First-principles data

antiperovskite PdCu3N, -1.5% biaxial strain in the (110) plane / WC / cell volume per atom 11 Å^3/atom
TaW4Ti3 (Cmmm) / revTPSS / cell volume per atom 16 Å^3/atom
2H-WSe2 (P63/mmc), +1.2% biaxial strain in the (0001) plane / LDA / cell volume per atom 20 Å^3/atom [observed: unstrained WSe2 (P63/mmc): volume = 20.15 Å³/atom (diffraction)]
La2MgIn9 (P-3m1) / GGA-PBE / cell volume per atom 27 Å^3/atom
MgZnO2 (R-3m), -2% uniaxial strain along [0001] / PBEsol+D3 / cell volume per atom 9 Å^3/atom
MoSnTe4 (No. 10) / LDA / cell volume per atom 28 Å^3/atom
Sn4ZrS8Se2 (No. 156), +1% biaxial strain in the (0001) plane / PBE+D3(BJ) / cell volume per atom 23 Å^3/atom
hcp elemental silicon (No. 194) / rev-vdW-DF2 / cell volume per atom 15 Å^3/atom [observed: Si (Fd-3m): volume = 20.02 Å³/atom (diffraction)]
AuAg2 (No. 194), at 6 GPa / EAM (force field) / cell volume per atom 17 Å^3/atom
ZnTe (zinc telluride) (No. 194) / PET-MAD-S 1.6 (machine-learned potential) / cell volume per atom 29 Å^3/atom [observed: ZnTe (F-43m): volume = 28.22 Å³/atom (diffraction)]
alpha-quartz SiO2 (P3221), +1.6% biaxial strain in the (0001) plane / non-SCC DFTB (tight binding) / cell volume per atom 13 Å^3/atom [observed: unstrained SiO2 (P3221): volume = 12.56 Å³/atom (diffraction)]
TiZrBa2O6 (No. 123), -1.5% uniaxial strain along [110] / rigid-ion Morse (force field) / cell volume per atom 14 Å^3/atom
SiSn (No. 194) / GGA-PBE / cell volume per atom 23 Å^3/atom
Si2GeO6 (C222) / GGA-PBEsol / cell volume per atom 15 Å^3/atom
AuTe2I (No. 51), -2.4% biaxial strain in the (001) plane / r²SCAN / cell volume per atom 31 Å^3/atom [observed: unstrained AuTe2I (Pmma): volume = 30.24 Å³/atom (diffraction)]
pseudobrookite-type magnesium dititanate, +1.5% biaxial strain in the (001) plane / PET-MAD-S 1.6+D3(BJ) (machine-learned potential) / cell volume per atom 11 Å^3/atom [observed: unstrained MgTi2O5 (Cmcm): volume = 11.37 Å³/atom (diffraction)]
CrNaP2S7 (No. 5), +2.4% biaxial strain in the (001) plane / GGA-PBE / cell volume per atom 26 Å^3/atom
WTaAs2Cl2 (No. 187), at 2 GPa / r²SCAN+D3(BJ) / cell volume per atom 18 Å^3/atom
MoSiC2 (P3m1), +1.5% uniaxial strain along [0001] / r²SCAN / cell volume per atom 12 Å^3/atom
cubic RbPbI3 (Pm-3m) / SCAN / cell volume per atom 50 Å^3/atom
PbZrBa2O6 (No. 123) / SevenNet-0 (machine-learned potential) / cell volume per atom 16 Å^3/atom
La5Ge3 (P63/mcm) / GGA-PBEsol / cell volume per atom 29 Å^3/atom
PtSr2TeO6 (No. 87) / GGA-PBEsol / cell volume per atom 13 Å^3/atom
LaZrC4 (C2/m) / GGA-PBEsol / cell volume per atom 13 Å^3/atom